| compound | space group | system | experiment | method | result |
|---|---|---|---|---|---|
| NiAg2GeO4 | Pmm2, No. 25 | +2% isotropic strain within the (001) plane | - | GGA-PBEsol | lattice parameter along the a axis 2.903 angstrom; b-axis lattice constant 3.839 angstrom; c-axis lattice parameter 8.482 angstrom; ρ_calc 7.221 g/cm³; mean nearest-neighbour distance 2.026 angstrom; distance from oxygen to the closest atom in its first coordination shell 1.867 angstrom |
| VTaNb4C2N4 | Cm, No. 8 | under uniaxial strain of +2% in the [100] direction | - | r²SCAN | lattice parameter along the a axis 6.027 angstrom; b-axis lattice constant 5.658 angstrom; c-axis lattice parameter 7.760 angstrom; ρ_calc 8.746 g/cm³; mean nearest-neighbour distance 2.208 angstrom; distance from tantalum to the closest atom in its first coordination shell 2.215 angstrom |
| LiSbTe2 | P-3m1, No. 164 | under uniaxial strain of -1% in the [0001] direction | - | GGA-PBEsol | lattice parameter along the a axis 4.275 angstrom; c-axis lattice parameter 6.899 angstrom; ρ_calc 5.838 g/cm³; mean nearest-neighbour distance 2.984 angstrom; distance from antimony to the closest atom in its first coordination shell 3.068 angstrom; largest Sb–ligand distance in the first coordination shell 3.068 angstrom |
| Ni3CoGe2Si2 | Pm, No. 6 | +2.25% isotropic strain within the (001) plane | - | GGA-PBEsol | lattice parameter along the a axis 5.403 angstrom; b-axis lattice constant 3.337 angstrom; c-axis lattice parameter 5.600 angstrom; ρ_calc 7.178 g/cm³; mean nearest-neighbour distance 2.304 angstrom; distance from nickel to the closest atom in its first coordination shell 2.293 angstrom |
| Fe3Mn | P2/m, No. 10 | - | - | GGA-PBE | lattice parameter along the a axis 2.433 angstrom; b-axis lattice constant 4.016 angstrom; c-axis lattice parameter 4.707 angstrom; ρ_calc 8.149 g/cm³; mean nearest-neighbour distance 2.433 angstrom; conventional unit-cell parameter β 99.71 ° |
| ordered Mg0.5Zn0.5O | P3m1, No. 156 | under uniaxial strain of -0.8% in the [0001] direction | - | GGA-PBE | lattice parameter along the a axis 3.308 angstrom; c-axis lattice parameter 5.166 angstrom; ρ_calc 4.127 g/cm³; mean nearest-neighbour distance 1.994 angstrom; distance from magnesium to the closest atom in its first coordination shell 1.985 angstrom; largest Mg–ligand distance in the first coordination shell 2.001 angstrom |
| Ga2AlBN4 | Pm | - | - | GGA-PBEsol | lattice parameter along the a axis 4.271 angstrom; b-axis lattice constant 2.991 angstrom; c-axis lattice parameter 6.024 angstrom; ρ_calc 5.033 g/cm³; mean nearest-neighbour distance 1.745 angstrom; conventional unit-cell parameter β 90.09 ° |
| ordered PtSi0.75Ge0.25 | Pm, No. 6 | -1.5% isotropic strain within the (001) plane | - | r²SCAN | lattice parameter along the a axis 5.584 angstrom; b-axis lattice constant 3.569 angstrom; c-axis lattice parameter 6.101 angstrom; ρ_calc 12.80 g/cm³; mean nearest-neighbour distance 2.423 angstrom; distance from platinum to the closest atom in its first coordination shell 2.396 angstrom |
| In2SrAs2 | P63/mmc, No. 194 | under uniaxial strain of -1.2% in the [11-20] direction | unstrained In2SrAs2 (hexagonal EuIn2P2 type, P63/mmc): a = 4.222, c = 18.11 Å (single crystal, 200 K, single-crystal X-ray diffraction) | r²SCAN | lattice parameter along the a axis 4.248 angstrom; c-axis lattice parameter 18.27 angstrom; ρ_calc 5.469 g/cm³; mean nearest-neighbour distance 2.799 angstrom; distance from indium to the closest atom in its first coordination shell 2.711 angstrom; largest In–ligand distance in the first coordination shell 2.791 angstrom |
| W2NbTa2C5 | R-3m, No. 166 | - | - | GGA-PBEsol | lattice parameter along the a axis 3.114 angstrom; c-axis lattice parameter 38.19 angstrom; ρ_calc 13.71 g/cm³; mean nearest-neighbour distance 2.189 angstrom; distance from carbon to the closest atom in its first coordination shell 2.162 angstrom; largest C–ligand distance in the first coordination shell 2.228 angstrom |
| Ti2Pt3Se10 | P-3m1 | -2.4% biaxial strain in the (0001) plane | - | PBE+D3(BJ) | lattice parameter along the a axis 3.588 angstrom; c-axis lattice parameter 27.22 angstrom; ρ_calc 8.049 g/cm³; mean nearest-neighbour distance 2.520 angstrom; distance from selenium to the closest atom in its first coordination shell 2.489 angstrom; largest Se–ligand distance in the first coordination shell 2.568 angstrom |
| 2H-tungsten diselenide | P63/mmc, No. 194 | at a pressure of 4 GPa | WSe2 (2H hexagonal, P63/mmc) at ambient pressure: a = 3.282, c = 12.96 Å (quoted from earlier work); WSe2 (P63/mmc) at ambient pressure: density = 9.2 g/cm³ | rev-vdW-DF2 | lattice parameter along the a axis 3.261 angstrom; c-axis lattice parameter 12.53 angstrom; ρ_calc 9.833 g/cm³; mean nearest-neighbour distance 2.529 angstrom; distance from selenium to the closest atom in its first coordination shell 2.529 angstrom; largest Se–ligand distance in the first coordination shell 2.529 angstrom |
| CoCd3Se2S2 | Amm2, No. 38 | FM spin arrangement | - | GGA-PBE | lattice parameter along the a axis 4.182 angstrom; b-axis lattice constant 8.331 angstrom; c-axis lattice parameter 11.82 angstrom; ρ_calc 4.986 g/cm³; mean nearest-neighbour distance 2.476 angstrom |
| ZrCu | Cm, No. 8 | -1% isotropic strain within the (001) plane | unstrained ZrCu (amorphous): density = 7.3 g/cm³ (melt-spun metallic glass ribbon) | r²SCAN | lattice parameter along the a axis 6.496 angstrom; b-axis lattice constant 8.149 angstrom; c-axis lattice parameter 5.350 angstrom; ρ_calc 7.463 g/cm³; mean nearest-neighbour distance 2.621 angstrom; distance from zirconium to the closest atom in its first coordination shell 2.676 angstrom |
| AlCu2Co | P4mm, No. 99 | - | - | GGA-PBEsol | lattice parameter along the a axis 2.906 angstrom; c-axis lattice parameter 5.444 angstrom; ρ_calc 7.692 g/cm³; mean nearest-neighbour distance 2.425 angstrom |
| cubic HgCsCl3 | Pm-3m, No. 221 | - | a = 5.44 Å (perovskite) | GGA-PBE | lattice parameter along the a axis 5.401 angstrom; ρ_calc 4.636 g/cm³; mean nearest-neighbour distance 2.924 angstrom |
| VTi3B4 | Pm, No. 6 | +1% isotropic strain within the (001) plane | - | GGA-PBE | lattice parameter along the a axis 4.554 angstrom; b-axis lattice constant 3.054 angstrom; c-axis lattice parameter 5.984 angstrom; ρ_calc 4.745 g/cm³; mean nearest-neighbour distance 2.067 angstrom; distance from vanadium to the closest atom in its first coordination shell 2.289 angstrom |
| Ti3TaSi2Ge2 | Pmmm, No. 47 | - | - | r²SCAN | lattice parameter along the a axis 3.637 angstrom; b-axis lattice constant 4.566 angstrom; c-axis lattice parameter 7.493 angstrom; ρ_calc 7.020 g/cm³; mean nearest-neighbour distance 2.603 angstrom |
| Ag3Pd | Pnnm, No. 58 | - | - | GGA-PBE | lattice parameter along the a axis 4.976 angstrom; b-axis lattice constant 9.460 angstrom; c-axis lattice parameter 2.907 angstrom; ρ_calc 10.44 g/cm³; mean nearest-neighbour distance 2.874 angstrom |
| SnHfSr2O6 | Fm-3m, No. 225 | at a pressure of 3 GPa | - | r²SCAN | lattice parameter along the a axis 8.125 angstrom; ρ_calc 7.040 g/cm³; Sn-site bond length averaged over the 6 nearest neighbours 2.028 angstrom |
| ordered Sn0.2Si0.8C | R3m, No. 160 | +1.5% isotropic strain within the (0001) plane | - | GGA-PBE | lattice parameter along the a axis 3.242 angstrom; c-axis lattice parameter 39.28 angstrom; ρ_calc 4.057 g/cm³; mean nearest-neighbour distance 1.915 angstrom; distance from carbon to the closest atom in its first coordination shell 1.854 angstrom; largest C–ligand distance in the first coordination shell 2.078 angstrom |
| NbNaN2 | R-3m, No. 166 | +1% isotropic strain within the (0001) plane | unstrained NbNaN2 (R-3m): a = 3.144, c = 16.942 Å (single crystal, single-crystal diffraction) | r²SCAN | lattice parameter along the a axis 3.156 angstrom; c-axis lattice parameter 16.79 angstrom; ρ_calc 4.951 g/cm³; mean nearest-neighbour distance 2.215 angstrom; distance from sodium to the closest atom in its first coordination shell 2.503 angstrom; largest Na–ligand distance in the first coordination shell 2.503 angstrom |
| Au2ZrLi | Fm-3m, No. 225 | at a pressure of 2 GPa | - | r²SCAN | lattice parameter along the a axis 6.539 angstrom; ρ_calc 11.69 g/cm³; mean nearest-neighbour distance 2.831 angstrom; Au-site bond length averaged over the 8 nearest neighbours 2.831 angstrom |
| Mn2GaAl2Ge | P4mm | +0.8% biaxial strain in the (001) plane | - | GGA-PBE | lattice parameter along the a axis 3.904 angstrom; c-axis lattice parameter 6.005 angstrom; ρ_calc 5.556 g/cm³; mean nearest-neighbour distance 2.566 angstrom; distance from gallium to the closest atom in its first coordination shell 2.565 angstrom; largest Ga–ligand distance in the first coordination shell 2.761 angstrom |